DFT results

We ran PBE on chalcopyrite CuInS2(110) surface (3.9 Å thick film) and found that its mean nearest-neighbour (NN) spacing is 2.322 angstrom, its height difference between the highest and lowest nuclei in the film is 2.528 angstrom and its minimum interatomic distance is 2.221 angstrom.

When In substituting for Si in TiVSiGe in Pmm2 (12.5% In) is calculated with r²SCAN, the electronic DOS in a window of about ±0.4 eV centered on the Fermi energy is 0.610 states/eV per atom.

When monoclinic MgIn2 in #12 is calculated with PBEsol, the minimum interatomic distance is 3.174 angstrom.

When monoclinic HfZr2Ti3N6(100) surface in #12 (9.3 Å thick film) is calculated with r²SCAN, the electronic DOS in a window of about ±0.2 eV centered on the Fermi energy is 0.435 states/eV per atom.

We ran PBEsol on a Cd atom occupying an Au lattice site in tetragonal SrAuSi3 in #107 (+0.75% biaxial strain in the (001) plane (indexed on the ordered cell), 1 in 9) and found that its substitutional energy is 1.4 eV.

When the (100) surface of PVO4 in I-4 (7.9 Å film) is calculated with WC, the total magnetic moment per atom is 0.3 μB/atom.

We ran PBE on tetragonal Mo2Cr(110) surface in #139 (6.5 Å thick film) (remark: doubtful) and found that its work function Φ is 4.7 eV.

We ran PET-MAD-S 1.6+D3(BJ) (machine-learned potential) on monoclinic ZrBr4 in #13 and found that its E_f is -1.8 eV atom⁻¹. Experiment gives ZrBr4 (Pa-3) a formation enthalpy of -1.58 eV/atom (298 K).

When monoclinic BiVP2Br2 in #6 is calculated with HSEsol, the computed Eg is 0.0 eV.

When bronze-phase TiO2(100) surface (11.5 Å thick film) is calculated with HSE06, the ionization potential (IP) is 8.6 eV. As measured, TiO2 (anatase, I41/amd) has an ionisation energy of 7.3 eV (valence band maximum relative to vacuum).

When rhombohedral ScAlO3 in #161 is calculated with PBEsol, the cell parameter a is 5.067 angstrom, the length of lattice vector c is 13.17 angstrom, the mass per unit volume is 4.082 g/cm^3, the mean nearest-neighbour (NN) spacing is 1.913 angstrom and the minimum interatomic distance is 1.878 angstrom. In the lab, ScAlO3 (perovskite, Pnma) shows a density of 4.28 g/cm³.

We ran r2SCAN+rVV10 on 1T-TiSe2 in P-3m1 and found that its electronic DOS in a window of about ±0.2 eV centered on the Fermi energy is 0.243 states/eV per atom and its mean carrier speed at the Fermi energy is 3.981 10⁵ m/s.

When the (110) surface of SiO2 in I-4 (18.8 Å film) is calculated with SevenNet-0 (machine-learned potential), the surface energy is 1.6 J/m². When SiO2 (phase not stated) is measured, the mean surface energy is 0.3 J/m².

We ran PBEsol on hexagonal CoCu(11-20) surface in #187 (4.9 Å thick film) and found that its mean nearest-neighbour (NN) spacing is 2.349 angstrom, its height difference between the highest and lowest nuclei in the film is 3.645 angstrom and its minimum interatomic distance is 2.297 angstrom.

We ran PBE on BaPbTi2O6 in I4mm (remark: doubtful: it relaxed to a cell whose proportions differ from the given one's by over 8%) and found that its mean atomic volume is 14 Å³/atom.

When tetragonal CeCu2Ge2(100) surface in #139 (4.1 Å thick film) is calculated with PBEsol, the total magnetic moment per atom is 0.2 μB/atom.

We ran PBEsol on orthorhombic Ti2AlSi3(010) surface in #38 (5.4 Å thick film) and found that its electronic DOS in a window of about ±0.2 eV centered on the Fermi energy is 1.010 states/eV per atom.

When an Al atom occupying a Ga lattice site (site 1 of 4) in trigonal ordered GaSe0.75S0.25 in #156 (substitution level 1/16) is calculated with PBE+D3(BJ) (remark: doubtful), the substitutional energy is -0.2 eV.

When a neutral vacant Cd site in stannite Cu2CdSnS4 in #121 (supercell size: 32 atoms) is calculated with r²SCAN, the mean outward relaxation of the nearest neighbours around the defect is -0.151 angstrom and the maximum atomic displacement in the host lattice is 0.153 angstrom.

When a neutral vacant Ga site (site 1 of 4) in trigonal Ga2AlN3 in #156 (48-atom supercell, elemental reference states) is calculated with PBEsol+D3(BJ) (remark: doubtful: it includes the strain energy of another functional's geometry), the energy of formation is 7.9 eV.

When α-GeSe in #62 is calculated with HSE06@PBE, the computed lowest direct bandgap is 1.421 eV. Measurements on it find a smallest direct gap of 1.15 eV (single crystal, room-temperature absorption).

We ran r²SCAN on a nanosheet of rhombohedral TiPS3 in #148 (1-layer slab) (remark: doubtful: it includes the strain energy of another functional's geometry) and found that its E_f is -0.8 eV atom⁻¹.

We ran r²SCAN on a neutral vacant O site (next to 2 Ir and 1 W) in orthorhombic WTiIr2O8 in #71 (24-atom supercell, elemental reference states) and found that its energy of formation is 4.3 eV.

When CsSrBr3 in Pnma is calculated with PBEsol, the mean atomic volume is 40 Å³/atom.

We ran PBEsol on scheelite-type PbWO4 in #88 and found that its mean atomic volume is 15 Å³/atom. Experimentally, it has a volume of 15.04 Å³/atom (290 K, diffraction).

We ran PET-MAD-S 1.6 (machine-learned potential) on orthorhombic Ti2VC3 in #71 and found that its shear sound speed (polycrystalline) is 5.643 km/s and its θD^el is 868.0 K.

When an Ag atom occupying a Pt lattice site in orthorhombic Ti2PtNiSi2 in #31 (substitution level 1/4) is calculated with PET-MAD-S 1.6 (machine-learned potential), the substitutional energy is 2.6 eV.

When a nanosheet of orthorhombic NaSbSeTe in #31 (2-layer stack) is calculated with SevenNet-0+D3(BJ) (machine-learned potential) (remark: doubtful), the cleavage energy Ecl is 0.6 J/m².

When a neutral vacant Al site (site 1 of 3) in monoclinic ordered Al0.75Ga0.25P in #8 (supercell size: 32 atoms) is calculated with PBE (remark: doubtful: the moment doesn't fit the electron count, so bands are partly filled on this k-mesh), the net spin magnetic moment per cell is 1.138 μ_B and the maximum site-projected spin moment is 0.123 μ_B.

We ran PBE on a S atom occupying a C lattice site in rhombohedral Zr3CN in #161 (with 12.5% sulfur) and found that its electronic DOS in a window of about ±0.4 eV centered on the Fermi energy is 0.586 states/eV per atom.

We ran PBE on the neutral vacancy in cubic Pd in #225 (27-atom supercell, elemental reference states) and found that its energy of formation is 1.3 eV. In the lab, Pd (fcc, Fm-3m) shows a vacancy formation energy of 1.85 eV.

When monoclinic Ge2BiSbTe5(010) surface in #8 (9.1 Å thick film) is calculated with HSE06 (remark: doubtful), the computed Eg is 0.5 eV.